Computed values

According to DFT (PBEsol), AlScGaInO6 (R3) (uniaxial strain ∥ [0001]: +0.5%) has a ⟨ε⊥⟩ of -0.120 %.
At the HSE06@PBE level, HfGeSi2O8 (I-4m2) (in the unit cell of HfSnSi2O8) shows a computed band-gap energy of 2.63 eV.
According to DFT (PBEsol), SrCaTi2O6 (I-42m) has a lowest zone-centre optic mode frequency (negative when imaginary) of -87.75 cm^-1.
At the PET-OMAD-S+D3(BJ) (machine-learned potential) level, GaInS2 (P-3m1) shows an atomic volume of 22.4 Å³ per atom.
According to B3LYP, GaScN2 (P3m1) (shear strain of +5.4% between the [11-20] and [0001] directions) has a computed minimum direct energy gap of 3.991 eV.
At the HSEsol level, Mn2PBr (Cm) shows a magnetization M of 0.00 μB per atom.
According to DFT (PBE), SnBaO2S (P4/mmm) (remark: doubtful) has a N(E) within ~0.2 eV of EF of 0.093 states/eV per atom.
According to DFT (PBEsol), TiHfN (Cmmm) (uniaxial strain ∥ [010]: +2.4%) has an atomic volume of 13.7 Å³ per atom.
According to DFT (PBE), gamma-Ge3N4 (Fd-3m) has an isotropic Poisson ratio (VRH) of 0.201, an empirically estimated Vickers hardness of 23.87 GPa, an isotropic aggregate VP of 8.165 km/s, a transverse acoustic velocity vT in polycrystalline form of 4.995 km/s and a θD from elastic constants of 755.7 K. When it is measured, the nanoindentation hardness is 31 GPa (polycrystal, nanoindentation).
According to optB86b-vdW, a 2D sheet of WS2 (remark: without LO-TO splitting) has a top zone-centre optical mode of 432 cm^-1.
According to DFT (PBEsol), a 2D sheet of Pt3TeS2Se3 (both in-plane lattice constants changed by -1%) has a mean nearest-neighbour distance of 2.449 angstrom, a separation of the outermost nuclei along the surface normal of 2.842 angstrom, a minimum first-shell distance around S of 2.388 angstrom and a largest S–ligand distance in the first coordination shell of 2.388 angstrom.
According to DFT-LDA, GaIn3Se2S2 (P3m1) (under biaxial strain of -1.5% in the (0001) plane) has a hole effective mass mh* harmonically averaged over directions of 0.287 mₑ, an elastic strain energy of 3.519 meV per atom and a mean in-plane stress σ∥ (positive = tensile) of -1.510 GPa.
According to MACE-MPA-0 (machine-learned potential), Mn2KAs2 (I4/mmm) (remark: not the ground state) has an E_form of -0.35 eV/atom.
According to DFT (PBE), WAg (Cmmm) has an atomic volume of 16.8 Å³ per atom.
According to r2SCAN meta-GGA, Li2AgSb (Fm-3m) has a computed band-gap energy of 0.00 eV.
At the MACE-MPA-0 (machine-learned potential) level, PbSi3Ge4 (P-4m2) shows an atomic volume of 23.9 Å³ per atom.
According to DFT (PBE), SnPbSeTe (P4/mmm) (under biaxial strain of +1.2% in the (001) plane) has a computed band-gap energy of 0.00 eV.
At the Vashishta (force field) level, zinc-blende SiC (uniaxial strain ∥ [110]: +1.5%) shows an atomic volume of 10.4 Å³ per atom. Experimentally, unstrained SiC (F-43m) has a volume of 10.35 Å³/atom (diffraction).
At the MACE-MPA-0 (machine-learned potential) level, SnNbZr2Te8 (P2/m) (remark: doubtful: it relaxed to a cell whose proportions differ from the given one's by over 8%; without LO-TO splitting) shows a top zone-centre optical mode of 182 cm^-1.
At the PET-OMat-S+D3(BJ) (machine-learned potential) level, ZrSSe (P3m1) shows an elastic tensor component C44 of 15.30 GPa.
At the MACE-MPA-0+D3(BJ) (machine-learned potential) level, HgCu2SiSe4 (I-4) shows a shear modulus (VRH average) of 18.32 GPa, a Young's modulus (Voigt–Reuss–Hill average) of 50.24 GPa, an elastic tensor component C11 of 81.80 GPa, an elastic tensor component C12 of 56.73 GPa, an elastic tensor component C13 of 57.75 GPa and an elastic tensor component C33 of 76.05 GPa.
At the DFT-LDA level, Nb2LiO5 (Cmcm) shows an atomic volume of 12.1 Å³ per atom.
According to MACE-MPA-0 (machine-learned potential), AlSc4N5 (Immm) (under biaxial strain of +3% in the (001) plane) has an elastic strain energy of 27.64 meV per atom and a mean in-plane stress σ∥ (positive = tensile) of 12.92 GPa.
At the DFT-LDA level, Ga3Sc2Y3N8 (Cm) (remark: doubtful) shows a hole effective mass mh* harmonically averaged over directions of 1.683 mₑ.